the barium manganese iron oxide Ba₂MnFeO₆ in P4/mmm, tetragonal was studied in DFT (PBEsol), where its atomic volume equals 11.9 Å3/atom. As₂In₃Sb in P3m1, trigonal was studied in MACE-MPA-0 (machine-learned potential), where its atomic volume equals 31.9 Å3/atom. the tantalum tin sulfide Ta₃SnS₆ in P6₃/mcm, hexagonal (ε_biax = -2.4% in the (112̄0) plane) was studied in DFT (PBEsol), where its atomic volume equals 19.8 Å3/atom. InAlPSb in Pmm2 (-1.2% uniaxial strain along [001]) was studied in PBEsol+D3(BJ), where its atomic volume equals 26.4 Å3/atom. Within DFT (PBEsol), Cr₃O₇P in R3m, rhombohedral is found to have an atomic volume of 11.3 Å3/atom. AsGa₇P₆ in R3m, rhombohedral was studied in DFT-LDA, where its atomic volume equals 20.1 Å3/atom. hcp Cu (ε_biax = -2.4% in the (112̄0) plane) was studied in DFT (PBE), where its atomic volume equals 11.6 Å3/atom. Measurements on unstrained Cu (Fm-3m) find a volume of 11.49 Å³/atom (180 K, diffraction). Within DFT (r2SCAN), Ag2Cu2Al3 in I4mm (+1% biaxial strain in the (001) plane) is found to have an atomic volume of 14.6 Å3/atom. Within PET-OMat-S (machine-learned potential), intermetallic Fe₃Co₁₀Pt in P3m1, trigonal is found to have an atomic volume of 11.5 Å3/atom. Within DFT (PBE), the hafnium zirconium tantalum oxide HfZrTaO₆ in P3m1, trigonal is found to have an atomic volume of 10.8 Å3/atom. Within SevenNet-l3i5 (machine-learned potential), TaNb2WRu2 in P4mm is found to have an atomic volume of 16.5 Å3/atom. C₇Si₅ in Amm2, orthorhombic was studied in DFT-LDA, where its atomic volume equals 12.7 Å3/atom. Within DFT-LDA, distorted inverse spinel CuLiO₄V (ε_biax = -4.5% in the (010) plane) (remark: doubtful: the cell isn't fully relaxed) is found to have an atomic volume of 9.1 Å3/atom. As measured, unstrained CuLiO4V (Imma) has a volume of 10.29 Å³/atom (diffraction). c-O₂Zr (at p = 2.5 GPa) was studied in DFT (PBEsol), where its atomic volume equals 10.7 Å3/atom. In experiments on O2Zr (Fm-3m) at ambient pressure, the volume is 11.34 Å³/atom (diffraction). ZnS in P3m1 was studied in Stillinger-Weber (force field), where its atomic volume equals 19.7 Å3/atom. Experimentally, ZnS (P63mc) has a volume of 19.81 Å³/atom (diffraction). AsGaInN in R3m, rhombohedral was studied in DFT (PBE), where its atomic volume equals 16.7 Å3/atom. Within DFT (PBE), HfTaTi2Si4 in Pmm2 is found to have an atomic volume of 15.8 Å3/atom. InGa2Al3N6 in P31m was studied in LAK, where its atomic volume equals 11.8 Å3/atom. GeSi₈Sn₃ in Cm, monoclinic (uniaxial strain ∥ [010]: -2%) was studied in PET-OMAD-S (machine-learned potential), where its atomic volume equals 23.2 Å3/atom. Within DFT (PBE), CdSSeZn in Pmm2, orthorhombic is found to have an atomic volume of 24.7 Å3/atom. the cobalt nickel silicide Co₃NiSi₈ in Pm3̄m, cubic was studied in DFT (PBEsol), where its atomic volume equals 12.6 Å3/atom. Within DFT (PBE), the indium gallium nitride InGaN₂ in P3m1, trigonal is found to have an atomic volume of 13.9 Å3/atom. Within r²SCAN+SOC, CGeLi₄O₆ in C2, monoclinic (at p = 16 GPa) is found to have an atomic volume of 8.3 Å3/atom. PbSi2CGe2 in P3m1 (+1.6% biaxial strain in the (0001) plane) was studied in r²SCAN+rVV10, where its atomic volume equals 19.2 Å3/atom. Hf3Ge2 in P4/mbm was studied in DFT (r2SCAN), where its atomic volume equals 18.7 Å3/atom. Within MS2, S₂SeTeZn₄ in Cm, monoclinic is found to have an atomic volume of 22.3 Å3/atom. Within DFT (r2SCAN), intermetallic Ti₂CuAl₃ in Cm, monoclinic (ε_biax = -0.75% in the (010) plane) is found to have an atomic volume of 15.0 Å3/atom. Within DFT (PBEsol), B₂Fe₄MnP in I4/mcm, tetragonal (ε_biax = -4.5% in the (100) plane) is found to have an atomic volume of 8.9 Å3/atom. Within GFN1-xTB (tight binding), the niobium tungsten selenide NbWSe₄ in P6̄m2, hexagonal (ε_biax = +1.2% in the (0001) plane) is found to have an atomic volume of 18.7 Å3/atom. HfO₈Si₂Ti in Pm, monoclinic (ε_biax = -3% in the (001) plane) was studied in PET-MAD-S 1.6 (machine-learned potential), where its atomic volume equals 9.3 Å3/atom. Within PET-MAD-S 1.6 (machine-learned potential), LuO₇Si₂Y in C2, monoclinic (uniaxial strain ∥ [001]: -1.6%) is found to have an atomic volume of 12.7 Å3/atom. Within GFN1-xTB (tight binding), GeSn₄ in R3̄m, rhombohedral is found to have an atomic volume of 31.8 Å3/atom.